[GFN1-xTB (tight binding)] 3C-silicon carbide, [110] axis strained uniaxially by +0.8% (remark: doubtful): electron effective mass m* = 0.43 mₑ; vs experiment: unstrained SiC (zincblende, F-43m): electron mass = 0.31 m_e
[GGA-PBE] antifluorite sodium telluride: electron effective mass m* = 0.21 mₑ
[r²SCAN] boron nitride (F4̄3m), under biaxial strain of +0.5% in the (111) plane: electron effective mass m* = 0.38 mₑ
[WC] cadmium diarsenide (I4₁22), at a pressure of 1.5 GPa (remark: doubtful: the gap is so narrow that the bands may be inverted): electron effective mass m* = 0.20 mₑ; vs experiment: CdAs2 (I4122) at ambient pressure: electron mass = 0.2 m_e
[WC] wurtzite zinc(II) oxide (P6₃mc), under biaxial strain of +3.6% in the (0001) plane: electron effective mass m* = 0.13 mₑ; vs experiment: unstrained ZnO (P63mc): electron mass = 0.24 m_e (298 K)
[WC] hexagonal diamond silicon (P6₃/mmc), at a pressure of 2 GPa: electron effective mass m* = 0.26 mₑ; vs experiment: Si (phase not stated) at ambient pressure: electron mass = 0.19 m_e (light electrons (smaller of two masses))
[GGA-PBEsol] Sc3AlN4 (I4/mmm), -0.5% biaxial strain in the (001) plane (remark: doubtful: the gap is so narrow that the bands may be inverted): electron effective mass m* = 0.20 mₑ
[PBEsol+SOC] GeSi3 (P3m1), -0.5% uniaxial strain along [0001] (remark: doubtful: the gap is so narrow that the bands may be inverted): electron effective mass m* = 0.27 mₑ
[GGA-PBEsol] cubic perovskite barium tin oxide, at a pressure of 20 GPa: electron effective mass m* = 0.23 mₑ; vs experiment: BaSnO3 (cubic perovskite, Pm-3m): electron mass = 0.19 m_e (doped, film, 300 K, FTIR free carrier absorption with Hall carrier concentration)
[GGA-PBE] Ga₂AlPAs₂ (I4̄m2): electron effective mass m* = 0.07 mₑ
[GLLB-SC] PbFCl-type SrFI: electron effective mass m* = 0.47 mₑ
[GGA-PBEsol] BeZnS₂ (P4̄m2), [100] axis strained uniaxially by -1.2%: electron effective mass m* = 0.40 mₑ
[GGA-PBE] wurtzite boron phosphide, under biaxial strain of +1.6% in the (112̄0) plane: electron effective mass m* = 0.35 mₑ; vs experiment: unstrained BP (zincblende, F-43m): electron mass = 0.67 m_e (300 K)
[GGA-PBE] zinc blende cadmium telluride: electron effective mass m* = 0.06 mₑ; vs experiment: electron mass = 0.096 m_e (298 K, density-of-states)
[r²SCAN] ScInN2 (P3m1): electron effective mass m* = 0.22 mₑ
[GLLB-SC] Ca2ZnN2 (I4/mmm), -0.8% biaxial strain in the (001) plane: electron effective mass m* = 1.35 mₑ
[GGA-PBEsol] carbon (Fd3̄m), under biaxial strain of +0.8% in the (001) plane: electron effective mass m* = 0.40 mₑ; vs experiment: unstrained C (diamond, Fd-3m): electron mass = 0.386 m_e (single crystal, conductivity, time-resolved cyclotron resonance)
[GGA-PBEsol] HgMgS₂ (R3m): electron effective mass m* = 0.10 mₑ
[AM05] MgZnO₂ (P4/mmm), under biaxial strain of +1.2% in the (001) plane: electron effective mass m* = 0.23 mₑ
[WC] Al₂PSb (P4̄m2), [001] axis strained uniaxially by +1.5%: electron effective mass m* = 0.26 mₑ
[GGA-PBEsol] CdInAlO₄ (R3m): electron effective mass m* = 0.22 mₑ
[r²SCAN] wurtzite SiGe (P63mc), -0.8% biaxial strain in the (0001) plane (remark: doubtful): electron effective mass m* = 0.26 mₑ
[r²SCAN] Li₈TeO₃ (Pm3̄m): electron effective mass m* = 0.56 mₑ
[PBEsol+D3] cesium silver antimony chloride double perovskite: electron effective mass m* = 0.34 mₑ
[PBE+D3(BJ)] zinc-blende GaP (F-43m), +2.4% biaxial strain in the (001) plane, other dimensions held (remark: doubtful): electron effective mass m* = 0.10 mₑ; vs experiment: unstrained GaP (zincblende, F-43m): electron mass = 0.35 m_e (X minimum)
[GLLB-SC] Al3P2Sb (I-4m2) (remark: doubtful): electron effective mass m* = 0.35 mₑ
[DFT-LDA] cristobalite-like GeSe2 (I-42d) (remark: doubtful: it relaxed to a cell whose proportions differ from the given one's by over 8%): electron effective mass m* = 0.42 mₑ
[GGA-PBEsol] CdMg₂N₂ (P3̄m1): electron effective mass m* = 0.10 mₑ
[GGA-PBEsol] hexagonal sodium antimonide (P6₃/mmc): electron effective mass m* = 0.06 mₑ
[GGA-PBEsol] cubic BAs (F-43m): electron effective mass m* = 0.29 mₑ
[r²SCAN] Li₂PtCl₆ (Fm3̄m): electron effective mass m* = 0.57 mₑ
[WC] sinoite (disilicon dinitride oxide): electron effective mass m* = 0.46 mₑ